- MnRuO₃ in No. 161, -1% biaxial strain in the (0001) plane: DFT-PBE out-of-plane strain normal to (0001) 1.223 %
- Sc₄In₃N₇ in No. 12, -1% uniaxial strain along [010]: DFT-PBE hole conductivity effective mass (directional harmonic mean) 0.477 m_0, energy relative to the unstrained structure 0.910 meV/atom, uniaxial stress (tension positive) -2.438 GPa
- boron oxide in No. 167: rev-vdW-DF2 cell volume per atom 10.0 Å³ per atom; vs experiment: B2O3 (P3121): volume = 9.05 Å³/atom (diffraction)
- potassium metaantimonate in No. 62, +1.2% biaxial strain in the (100) plane: DFT-PBEsol cell volume per atom 12.9 Å³ per atom; vs experiment: unstrained KSbO3 (R-3): volume = 15.11 Å³/atom (diffraction)
- CdZnSe2 in P63mc, +3% biaxial strain in the (0001) plane: HSE06@PBE calculated Eg (direct) 1.590 eV; vs experiment: unstrained CdZnSe2 (alloy, F-43m): band gap = 2.1 eV (experimental value quoted from Adachi's 2009 compilation)
- LaGa₂ in No. 191: DFT-PBEsol cell length a 4.296 Å, lattice constant c 4.368 Å, crystal density 6.622 g/cm3, ⟨dNN⟩ 2.755 Å, minimum distance from La to its nearest neighbors 3.305 Å, distance from La to its farthest first-shell neighbor 3.305 Å; vs experiment: a = 4.32, c = 4.416 Å (AlB2 type)
- ThTi2O6 in C2/m: r2SCAN+D3(BJ) calculated band gap 3.44 eV
- PdPtTe₂ in No. 164: DFT-PBEsol electronic density of states near the Fermi level (within about 0.2 eV) 0.515 states/eV per atom, Fermi velocity averaged over the Fermi surface 5.807 10⁵ m/s, G_Hill 22.53 GPa, isotropic Young's modulus in the Voigt–Reuss–Hill (VRH) scheme 63.77 GPa, C11 160.1 GPa, C12 121.2 GPa
- stannite CZTSe: LDA+U calculated band gap 0.00 eV; vs experiment: Cu2ZnSnSe4 (I-4): band gap = 1.0 eV
- Cd₄ZnS₃Se₂ in No. 160: DFT-PBEsol electron band mass 0.08 m_0
- CdHgSe₂ in No. 115, on the lattice of ZnHgSe2: HSEsol calculated band gap 0.81 eV
- Ga2ZnSnO6 in P-6m2: MACE-MPA-0 (machine-learned potential) cell volume per atom 12.0 Å³ per atom
- BaPd₂PSb in No. 99: PET-MAD-S 1.6 (machine-learned potential) bulk modulus B 55 GPa
- SiSnGe₂O₈ in No. 10: DFT-PBEsol cell volume per atom 9.7 Å³ per atom
- BiGaSe₂Te, free-standing 2D crystal: SCAN (remark: doubtful) ionization energy 5.90 eV
- BaZrO₂Se in No. 123, at 10 GPa: DFT-PBEsol (remark: without LO-TO splitting) highest-frequency Γ mode without LO–TO splitting 408 cm⁻¹